Within HSE06, orthorhombic Hf2Ti2N4SO (space group No. 38) is found to have a mean separation ⟨d⟩ between sulfur and its 2 closest neighbors of 2.229 Å.
Experiment gives unstrained BaCu2S2 (Pnma) a volume of 19.51 Å³/atom (diffraction). Within r2SCAN, tetragonal barium copper sulfide BaCu2S2 (space group No. 141) (ε_biax = -2% in the (001) plane) is found to have a cell volume per atom of 24.3 Å³ per atom.
Within PBEsol, Ba2Pd2TeSe (space group C2/m) is found to have a cell volume per atom of 26.4 Å³ per atom.
hexagonal intermetallic YNi3Au2 (space group No. 191) was studied in SevenNet-l3i5 (machine-learned potential), where its cell volume per atom equals 16.5 Å³ per atom.
Within TM, tetragonal lanthanum bismuth antimonide La2BiSb (space group No. 123) is found to have a calculated bandgap of 0.00 eV.
Within PET-OMat-S (machine-learned potential), tetragonal ordered Sr0.5Ca0.5O (space group No. 123) is found to have a lowest optical-branch frequency at the BZ center (negative for an imaginary mode) of 125.9 cm-1.
Within mBEEF, cubic intermetallic TiCu2Al (space group No. 225) is found to have a formation energy of -0.38 eV/atom.
Y4Se5S (space group P-1) was studied in r2SCAN, where its cell volume per atom equals 28.2 Å³ per atom.
monoclinic barium metaniobate (space group No. 12) (-1.6% [001] uniaxial strain) was studied in G0W0+BSE, where its exciton binding energy (lowest direct state) equals 0.984 eV and its refractive index at λ = 589 nm from the Bethe–Salpeter equation equals 2.055.
tetragonal sodium magnesium antimonide NaMgSb (space group No. 129) was studied in LDA (remark: doubtful: it includes the strain energy of another functional's geometry), where its formation energy equals -0.52 eV/atom.
Experimentally, PbSnO3 (Fd-3m) at ambient pressure has a volume of 15.39 Å³/atom (diffraction). Within MS0, rhombohedral lead metastannate (space group No. 148) (under an applied pressure of 6 GPa) is found to have a cell volume per atom of 15.0 Å³ per atom.
hexagonal Ca3BPO3 (space group No. 194) was studied in MACE-MPA-0+D3(BJ) (machine-learned potential), where its cell volume per atom equals 15.8 Å³ per atom.
When SrO2 (I4/mmm) is measured, the density is 4.78 g/cm³. Within HSE06, orthorhombic strontium peroxide (space group No. 71) is found to have a mass per unit volume of 4.349 g/cm^3, an average nearest-neighbor distance of 1.832 Å, a lattice parameter a of 4.201 Å, a cell length b of 4.444 Å, a lattice parameter c of 4.893 Å and an avg. NN distance at the Sr site (8 neighbors) of 2.564 Å.
Within SevenNet-l3i5 (machine-learned potential), IrCo2AlGa2 (space group I4mm) is found to have a bulk modulus B of 209 GPa.
Within HSE06, tetragonal intermetallic TiRuRh2 (space group No. 123) is found to have a Debye temperature from elastic wave velocities of 494.3 K.
rhombohedral ordered Cd0.4Hg0.4Zn0.2Te (space group No. 160) was studied in PBEsol (remark: doubtful), where its c-axis lattice thermal conductivity at 300 K equals 1.132 W/m·K.